crystal; space group; theory; atomic volume [Å³ per atom]; experimental value
titanium disilicide; Immm, #71; r²SCAN; 13.9; TiSi2 (Fddd): volume = 14.14 Å³/atom (diffraction)
Zn5PbS6; P3m1, #156; GGA-PBEsol; 21.0; -